When Cr16O23 [P2, monoclinic] is calculated with r2SCAN+U, the mean atomic volume is 10 Å^3/atom.
When BiLa6Mg23 [Fm-3m, cubic] is calculated with r²SCAN, the mean atomic volume is 27 Å^3/atom.
We ran r²SCAN on HfSb [P213, cubic] and found that its mean atomic volume is 22 Å^3/atom.
When Mg5O4Si [R-3m, rhombohedral] is calculated with r²SCAN, the mean atomic volume is 11 Å^3/atom.
We ran r²SCAN on MnCuSb [F-43m] and found that its mean atomic volume is 19 Å^3/atom.
We ran HSE06+D3 on Ag2BaSe2 [Pnma, orthorhombic] and found that its mean atomic volume is 25 Å^3/atom.
When K4Pr2S5Se2 [P2, monoclinic] is calculated with r²SCAN, the mean atomic volume is 29 Å^3/atom.
We ran r2SCAN+rVV10 on Al3BiS3 [R3m, rhombohedral] and found that its mean atomic volume is 24 Å^3/atom.
We ran r2SCAN+rVV10 on chalcopyrite N2NaP and found that its mean atomic volume is 11 Å^3/atom. Measurements on it find a volume of 10.78 Å³/atom (diffraction).
When Mo3Pd4 [R-3] is calculated with r²SCAN, the mean atomic volume is 15 Å^3/atom.
We ran r2SCAN+rVV10 on BeLi2SnTe4 [Pc, monoclinic] and found that its mean atomic volume is 29 Å^3/atom.
When A15 SbTa3 is calculated with r²SCAN, the mean atomic volume is 18 Å^3/atom. In the lab, it shows a volume of 18.24 Å³/atom (diffraction).
We ran vdW-DF-cx on S8SeTa3 [P21/m, monoclinic] and found that its mean atomic volume is 18 Å^3/atom.
When MgZnTe2 [Pna21] is calculated with HSE, the mean atomic volume is 31 Å^3/atom.
We ran rev-vdW-DF2 on F6H8N2Si [Fm-3m, cubic] and found that its mean atomic volume is 10 Å^3/atom. Experiment gives F6H8N2Si (P63mc) a volume of 8.50 Å³/atom (290 K, diffraction).
When NaBaCdBi [F-43m] is calculated with r2SCAN+rVV10, the mean atomic volume is 33 Å^3/atom.
We ran r²SCAN on InPt4SnTh2 [P-3m1, trigonal] and found that its mean atomic volume is 22 Å^3/atom.
When Ag5InSn [C2/c, monoclinic] is calculated with r²SCAN, the mean atomic volume is 19 Å^3/atom.
When CdMgO12Sn4Sr2 [R3, rhombohedral] is calculated with HSE, the mean atomic volume is 13 Å^3/atom.
When N4P2Zn [I-4, tetragonal] is calculated with r²SCAN, the mean atomic volume is 10 Å^3/atom.
We ran r²SCAN on AgAsSe [Pna21] and found that its mean atomic volume is 27 Å^3/atom.
When Ga5InN6 [P31m, trigonal] is calculated with HSE, the mean atomic volume is 12 Å^3/atom.
When AlO12Re3 [C2/c, monoclinic] is calculated with r2SCANh, the mean atomic volume is 18 Å^3/atom.
When CoCs4O6Ti [C2/m, monoclinic] is calculated with r2SCAN+U, the mean atomic volume is 22 Å^3/atom.